First-principles data

When SrLaAg₂Ga₂ (P3̄m1) (+1.2% [112̄0] uniaxial strain) is calculated with DFT (r2SCAN) (remark: doubtful: the k-mesh, or the interpolation on it, may be too coarse), the total energy per atom referenced to zero strain is 0.508 meV/atom and the uniaxial normal stress (compression negative) is 0.281 GPa. We ran GLLB-SC on MgGa₂SnN₄ (I4̄2m) and found that its computed energy band gap is 2.50 eV. We ran AM05 on CsSnH (Ama2) (remark: without LO-TO splitting) and found that its maximum zone-center phonon frequency (no LO-TO splitting) is 1511 cm⁻¹. When half-Heusler MgPtSb (F-43m) is calculated with PET-OMAD-S (machine-learned potential), the shear modulus (VRH average) is 34.69 GPa, the Hill Young's modulus EH is 92.80 GPa, the C11 is 134.5 GPa, the C12 is 75.61 GPa, the C44 is 38.72 GPa and the Hill-averaged Poisson ratio is 0.338. When V₂MoRu (P4/mmm) is calculated with r2SCAN+SOC, the D(E) averaged from about 0.2 eV below to about 0.2 eV above EF is 0.449 states/eV per atom and the average Fermi velocity is 4.682 10⁵ m/s. When PbGeAs₂ (I4̄2d) (cell parameters taken from CdGeAs₂) is calculated with DFT (r2SCAN), the lowest optical phonon frequency at Γ (imaginary shown as negative) is -71.25 cm⁻¹. We ran PBEsol+DMFT on RuB₂ (Pmmn) (+1.5% [001]/[100] shear strain) and found that its largest lasting magnetic moment of any d shell in the paramagnetic regime is 0.048 μB, its largest instantaneous d-shell moment m_inst is 1.504 μB and its quasiparticle mass enhancement factor m*/mb is 1.075. We ran DFT (r2SCAN) on CsAlTe₂ (C2/c) and found that its heat of formation is -1.02 eV/atom. When cubic double perovskite Sr₂AlTaO₆ (+1.2% [001] uniaxial strain) is calculated with BEEF-vdW, the volume is 12.3 Å^3/atom. When ordered Mg₀.₂₅Zn₀.₇₅S₀.₇₅Te₀.₂₅ (Pmn2₁) is calculated with DFT (r2SCAN), the electron band mass is 0.20 m_0. When BaCaBeSb2 (Cmc21) (+0.8% biaxial strain in the (100) plane) is calculated with PET-OMat-S (machine-learned potential), the total energy per atom referenced to zero strain is 0.715 meV/atom and the average in-plane normal stress (+ tensile, − compressive) is 0.490 GPa. We ran DSH on rhombohedral Al₄C₃ (-1.5% [11̄00] uniaxial strain, lateral dimensions fixed) and found that its computed energy band gap is 2.20 eV. In the lab, unstrained Al4C3 (R-3m) shows a band gap of 2.3 eV (single crystal, optical absorption).